r²SCAN+rVV10 run on Ti2Co2SnTe(101) (P-4m2, tetragonal), no spin (remark: may be polar) finished: surface formation energy = 2.0 J/m2
Boltzmann equation in r²SCAN run on PbPt2GaAl3O11 (P63mc, hexagonal), temperature: 300 finished: lattice thermal conductivity (κxx + κyy + κzz)/3 at room temperature in r2SCAN = 4.9 W/(m K), smallest eigenvalue of the κL tensor at room temperature (r2SCAN-BTE) = 4.51 W/(m K), κph anisotropy ratio (max/min, 300 K, r2SCAN-BTE) = 1.13, r2SCAN average phonon linewidth-to-frequency ratio at room temperature = 1.2 %, wave-like tunneling fraction of the lattice thermal conductivity at room temperature from the Boltzmann transport equation with r2SCAN = 8.89 %
DFT-r2SCAN run on MgMnV(BO3)2 (Pnn2, orthorhombic) finished: calculated energy band gap = 1.7 eV
rev-vdW-DF2 run on Sb4B3N3Te3 (P3, trigonal) finished: density = 5.22 g/cm3, energy above the convex hull of competing phases = 28 meV atom⁻¹
DFT-HSE06 run on Zn3Ga2Te4 (Pmm2, orthorhombic) finished: calculated energy band gap = 0.6 eV
Boltzmann equation in r²SCAN run on CsInSb4 (Pnma, orthorhombic), temperature: 300 finished: r2SCAN BTE lattice thermal conductivity at room temperature, averaged over x, y and z = 1.24 W/(m K), smallest eigenvalue of the κL tensor at room temperature (r2SCAN-BTE) = 0.50 W/(m K), κph anisotropy ratio (max/min, 300 K, r2SCAN-BTE) = 5.23, r2SCAN BTE mode-averaged phonon linewidth normalized by frequency at room temperature = 1.10 %, wave-like tunneling fraction of the lattice thermal conductivity at room temperature from the Boltzmann transport equation with r2SCAN = 6.48 %
DFT-r2SCAN run on Ag4HgP12 (P21/c, monoclinic) finished: calculated energy band gap = 0.9 eV
DFT-HSE06 run on B3 magnesium selenide finished: calculated Eg^dir = 3.62 eV [expt.: band gap = 4.05 eV (zinc blende, 300 K)]
Boltzmann equation in r²SCAN+U run on Na2Ni5CoO12 (P2/m, monoclinic), temperature: 300 finished: mean phonon Γ/ω (r2SCAN+U, 300 K) = 1.1 %, off-diagonal share of the phonon thermal conductivity at room temperature in an r2SCAN+U BTE calculation = 3.95 %
DFT-HSE06 run on V2O5 (I4/mmm) finished: calculated Eg^dir = 1.32 eV [expt.: V2O5 (Pmmn): smallest direct gap = 2.3 eV (powder, diffuse reflectance)]
r²SCAN+U run on BaSr3Mn4O12 (P-6m2) finished: largest atomic magnetic moment = 2.54 Bohr magnetons, saturation magnetization = 0.00 T, ferromagnetic stabilization energy relative to the lowest competing magnetic order = -67 meV per magnetic atom
DFT-r2SCAN run on Zr2TaB6 (P6/mmm, hexagonal) finished: modulus of elasticity in shear = 230 GPa, Young modulus = 536 GPa